{"compound": "Ga2AlN3", "space_group": "P3m1", "system": "-2% biaxial strain in the (0001) plane", "method": "PBE0", "computed minimum direct energy gap [eV]": 4.613, "measured": "Ga2AlN3 (alloy, P63mc): band gap 4.09 eV (film, photoluminescence peak)"}
{"compound": "Au1 Nb6 Ni1", "space_group": "Pm-3", "method": "r2SCAN", "bulk modulus K [GPa]": 191}
{"compound": "chalcopyrite CuBS2", "system": "-0.8% biaxial strain in the (100) plane", "method": "HSE06", "c-axis lattice parameter [angstrom]": 8.877, "D_calc [g/cm^3]": 4.105, "mean nearest-neighbour (NN) spacing [angstrom]": 2.019, "shortest S nearest-neighbour distance [angstrom]": 1.930, "maximum first-shell S–neighbour separation r_max [angstrom]": 1.935, "out-of-plane strain normal to (100) [%]": 0.770, "measured": "unstrained CuBS2 (I-42d): a = 5.044, c = 8.947 Å (powder X-ray diffraction)"}
{"compound": "Fe1 Pd1 S2", "space_group": "P-6m2", "system": "-2% uniaxial strain along [0001]", "method": "LDA", "remark": "doubtful", "atomic volume [A^3/atom]": 14.1}
{"compound": "Cu1 Pt5", "space_group": "P-62m", "method": "r2SCAN", "formation enthalpy [eV per atom]": 0.00}
{"compound": "C16H12N2O8PtS4", "space_group": "P-1", "system": "at 2 GPa", "method": "LDA", "remark": "doubtful", "mh* (harmonic average over directions) [m_0]": 9.011}
{"compound": "scandia", "space_group": "R-3", "method": "LDA", "formation enthalpy [eV per atom]": -3.86, "measured": "Sc2O3 (Ia-3): formation enthalpy -1906.7 kJ/mol (298 K)"}
{"compound": "Ni7 Re1", "space_group": "Fm-3m", "method": "SevenNet-0 (machine-learned potential)", "remark": "without LO-TO splitting", "highest-frequency Γ mode without LO–TO splitting [cm⁻¹]": 279}
{"compound": "MgO", "space_group": "Pm-3m", "system": "at 4 GPa", "method": "TPSS", "mh* (harmonic average over directions) [m_0]": 1.119}
{"compound": "Fe1 Pt1 Rh1 V1", "space_group": "Pmmm", "system": "at 12 GPa", "method": "MACE-MPA-0 (machine-learned potential)", "atomic volume [A^3/atom]": 13.0}
{"compound": "O3-sodium cobalt oxide", "method": "LDA", "remark": "doubtful: it includes the strain energy of another functional's geometry", "formation enthalpy [eV per atom]": -1.59}
{"compound": "Al1 Ga7 Se7 Te1", "space_group": "P3m1", "system": "+0.5% uniaxial strain along [1-100]", "method": "r2SCAN+D3(BJ)", "energy relative to the unstrained structure [meV per atom]": 0.142, "uniaxial stress σ (positive in tension) [GPa]": 0.432}